{"compound": "Ba2 Br1 In1 O3", "space_group": "P4/nmm", "system": "neutral vacant oxygen site (Vac_O) (next to 2 In), periodic cell with 28 atoms", "method": "r2SCAN", "theoretical widest DOS gap near the Fermi level EF [eV]": 1.062, "theoretical electronic gap between occupied and empty levels [eV]": 1.062}
{"compound": "Ge4 Si5 Sn3", "space_group": "Pm", "system": "lead on the silicon site (Pb_Si) (site 3 of 5), 1/10 substitution", "method": "r2SCAN", "substitution energy [eV]": 0.66}
{"compound": "Al4 Cu1 Mo1", "space_group": "P4/mmm", "system": "(101)-oriented surface, slab thickness = 13.5 Å", "method": "r²SCAN+SOC", "remark": "doubtful: the cells may differ in a second way, such as a distortion that only some of them made, so their differences needn't come from the stated change", "WF [eV]": 4.18}
{"compound": "Cu1 Ga1 V2", "space_group": "P21/m", "system": "(010)-oriented surface, slab thickness = 4.7 Å", "method": "HSE06", "theoretical energy gap [eV]": 0.00}
{"compound": "Cr4 Ga1 W1", "space_group": "F-43m", "method": "r2SCAN", "mean density of states in a window of roughly ±0.4 eV centred on EF [states/eV per atom]": 0.618}
{"compound": "Pt9AuCu2", "space_group": "P4/mmm", "system": "In substituting for Au, 1 in 4", "method": "r2SCAN", "cell parameter a [angstrom]": 3.902, "cell parameter along the c axis [angstrom]": 11.75, "average distance from the dopant site to its 12 nearest neighbors [angstrom]": 2.815, "volume change per atom [%]": 0.225}
{"compound": "Cs2 Ge1 P2", "space_group": "Ibam", "system": "neutral cesium interstitial (Cs_i), periodic cell with 30 atoms", "method": "r2SCAN", "maximum displacement of a host atom from its unrelaxed position [angstrom]": 0.728}
{"compound": "O5 Sc6", "space_group": "C2/m", "system": "neutral vacant scandium site (Vac_Sc) (site 1 of 2), O-rich environment, 33 atoms per supercell", "method": "HSE06", "remark": "doubtful: it includes the strain energy of another functional's geometry", "formation enthalpy [eV]": -4.71}
{"compound": "Mg2 Ni1 O3", "space_group": "P-3m1", "system": "neutral vacant oxygen site (Vac_O) (next to 3 Mg and 3 Ni), periodic cell with 54 atoms", "method": "r2SCAN", "avg. 1NN radial relaxation around the defect (+ outward, − inward) [angstrom]": -0.021, "maximum displacement of a host atom from its unrelaxed position [angstrom]": 0.124}
{"compound": "Pd4AgZn5", "space_group": "P4/mmm", "system": "Mg substituting for Ag, 1 in 4", "method": "PBEsol", "substitution energy [eV]": -0.05}
{"compound": "As3 Be4 Na1", "space_group": "P4/mmm", "system": "neutral vacant beryllium site (Vac_Be), 64-atom cell, chemical potentials of the pure elements", "method": "BEEF-vdW", "remark": "doubtful: it includes the strain energy of another functional's geometry", "formation enthalpy [eV]": 0.56}
{"compound": "ordered Mg0.25Hg0.5Zn0.25S", "space_group": "R3m", "system": "(11-20)-oriented surface, slab thickness = 8.0 Å", "method": "HISS", "theoretical energy gap [eV]": 2.91}
{"compound": "Ag3PS4 (silver orthothiophosphate)", "space_group": "Pmn21", "system": "chromium on the silver site (Cr_Ag) (site 1 of 2), 1/12 substitution", "method": "LDA", "theoretical widest DOS gap near the Fermi level EF [eV]": 0.424, "theoretical electronic gap between occupied and empty levels [eV]": 0.424, "experiment": "undoped Ag3PS4 (Pmn21): band gap 2.43 eV (powder, diffuse reflectance)"}
{"compound": "Bi1 Cu1 F2 S1", "space_group": "Cmcm", "system": "(100)-oriented surface, slab thickness = 5.8 Å", "method": "PBEsol", "γ_surf [J/m²]": 0.48}
{"compound": "InGa4Al2As7", "space_group": "R3m", "method": "HSEsol", "theoretical widest DOS gap near the Fermi level EF [eV]": 0.950, "theoretical electronic gap between occupied and empty levels [eV]": 0.950}
{"compound": "Cu2 Ge1 Hg1 S2 Se2", "space_group": "Fmm2", "system": "(110)-oriented surface, slab thickness = 5.6 Å", "method": "LDA", "remark": "doubtful: it includes the strain energy of another functional's geometry", "γ_surf [J/m²]": 0.56}
{"compound": "Mg1 S3 Sr2", "space_group": "P-3m1", "system": "neutral lithium interstitial defect (Li_i), 24-atom cell, chemical potentials of the pure elements", "method": "PBEsol", "formation enthalpy [eV]": 1.35}
{"compound": "Cu2HfSe2Te", "space_group": "C2/m", "system": "(110) surface, 11.5 Å film", "method": "HSE06", "γ_surf [J/m²]": 0.48}
{"compound": "SrAl4O7 (strontium dialuminate)", "space_group": "C2/c", "system": "silver on the strontium site (Ag_Sr), 1/4 substitution", "method": "PBE0", "theoretical widest DOS gap near the Fermi level EF [eV]": 3.608, "theoretical electronic gap between occupied and empty levels [eV]": 2.449, "total spin moment ms of the cell [μ_B]": 1, "highest spin moment of any atom [μ_B]": 0.531, "experiment": "SrAl4O7 (C2/c): optical gap 5.11 eV (powder, doped with 15% Dy3+, combustion synthesis, UV absorption)"}
{"compound": "Ca1 Mg5 P4", "space_group": "P-3m1", "system": "(11-20)-oriented surface, slab thickness = 4.2 Å", "method": "PBEsol", "electron affinity χ [eV]": 3.16}
{"compound": "B3 N2 P1", "space_group": "C222", "system": "neutral vacant phosphorus site (Vac_P), periodic cell with 72 atoms", "method": "LDA", "total spin moment ms of the cell [μ_B]": 1, "highest spin moment of any atom [μ_B]": 0.281}
{"compound": "Al1 Ga5 In1 Sb7", "space_group": "Cm", "system": "selenium on the antimony site (Se_Sb) (site 4 of 7), 1/21 substitution", "method": "r2SCAN", "remark": "doubtful", "substitution energy [eV]": 0.04}
{"compound": "Mo1 N1 Zr1", "space_group": "P4/nmm", "system": "(100)-oriented surface, slab thickness = 4.8 Å", "method": "SCAN+rVV10", "mean density of states in a window of roughly ±0.2 eV centred on EF [states/eV per atom]": 0.934}
{"compound": "W2B (tungsten hemiboride)", "space_group": "I4/mcm", "system": "aluminum on the boron site (Al_B), 1/8 substitution", "method": "r²SCAN+SOC", "substitution energy [eV]": 2.06}